compound & symmetry & system & functional & remark & result & measured \\
\hline
alpha-plumbous oxide & P4/nmm & - & vdW-DF-cx & - & atomic volume 19.8 Å³/atom & volume 19.84 Å³/atom (diffraction) \\
Bi7Ru16VO48 & P-31m & - & DFT-r2SCAN & - & magnetization M 0.00 μB per atom & - \\
B16As8P7N & I-4 & - & an optimally tuned hybrid with spin-orbit coupling & - & computed bandgap energy 1.88 eV & - \\
Pb23GeO24 & Amm2 & - & HSE06+D3 & - & formation energy -1.05 eV atom⁻¹ & - \\
BaGeTeO6 & P312 & - & TASK & - & computed difference between the minimum direct gap and the fundamental gap with the TASK functional 0.16 eV & - \\
Ag2InBSe4 & I-4 & Na interstitial & r2SCAN, against HSE06's band edges & - & donor CTL below the CB minimum 0.05 eV; acceptor ionisation energy (EA − EV) 1.46 eV; min(ET − EV, EC − ET) for the deepest defect level 0.05 eV & - \\
WIrB4 & P-6m2 & (0001) surface, slab: large & RPBE & - & energy of oxygen adsorption with the revised Perdew–Burke–Ernzerhof (RPBE) functional -2.15 eV & - \\
Ga4As2O9 & Pbam & - & DFT-r2SCAN & - & bulk modulus K 107 GPa & - \\
Ba2ZnAs2 & Ibam & neutral Ba-site vacancy & r2SCAN+rVV10 & - & change in total cell magnetization due to one vacancy 0.00 μB & - \\
MgZr3Zn4 & I4/mmm & (001) slab & DFT-r2SCAN & on the MgZr side of (001), next to Mg and Zr & dissociative chemisorption energy of H2O with fragments on neighbouring sites at the r²SCAN level -2.21 eV & - \\
AcPt2Al & Pnma & neutral Pt vacancy & DFT-r2SCAN & - & change in total cell magnetization due to one vacancy 0.00 μB & - \\
HfNbC & Pmn21 & N interstitial & DFT-r2SCAN & - & interstitial nitrogen binding energy 2.90 eV; effective volume of one added nitrogen atom -1.3 Å³; difference in total cell magnetic moment (with minus without one interstitial N atom) 0.00 μB & - \\
Sn3O4 (tritin tetraoxide) & P21/c & start: r²SCAN & GW (G0W0@r2SCAN) & - & computed bandgap energy 3.41 eV & Sn3O4 (P21/c): band gap 2.46 eV (powder, nanostructure, UV-vis diffuse reflectance) \\
Mn2Fe3Ge & I41/amd & - & DFT-r2SCAN & - & crystal density 7.65 g/cm^3; energy relative to the most stable decomposition products 98 meV per atom; atomisation energy per atom 4.05 eV atom⁻¹; Fermi-level density of states 0.51 per eV per atom & - \\
VSbO5 & C2/c & - & r2SCAN+U & - & shear modulus G 41 GPa; Young's modulus (Y) 99 GPa & - \\
ZrFe2Si2 & I4/mmm & - & DFT-r2SCAN & - & atomic volume 14.3 Å³/atom & - \\
CaHg3Sn & Pm-3m & (110) slab & DFT-r2SCAN & - & surface formation energy 0.42 J m⁻² & - \\
Tl3TaSe4 & I-43m & - & r2SCAN+rVV10 & - & crystal density 7.55 g/cm^3; energy relative to the most stable decomposition products -40 meV per atom; atomisation energy per atom 3.95 eV atom⁻¹ & - \\
SrCaGe & Pnma & start: r²SCAN & GW (G0W0@r2SCAN) & - & computed bandgap energy 1.02 eV & - \\
Zr5Te8 & R-3m & (0001) surface & r2SCAN+rVV10 & - & surface formation energy 0.46 J m⁻² & - \\
BaCa(CO3)2 & P21/m & (012) surface & r2SCAN+rVV10 & - & surface formation energy 0.53 J m⁻² & - \\
LaSi3N5 & P212121 & (001) slab & DFT-r2SCAN & - & ionisation potential from a semi-local functional 5.22 eV; electron affinity (semilocal DFT) 1.52 eV & - \\
Zr6Tl2O & Fm-3m & - & DFT-r2SCAN & - & magnetization M 0.00 μB per atom & - \\
Rb2Ca2Si3O9 & Pc & - & r2SCAN+rVV10 & - & computed bandgap energy 4.69 eV & - \\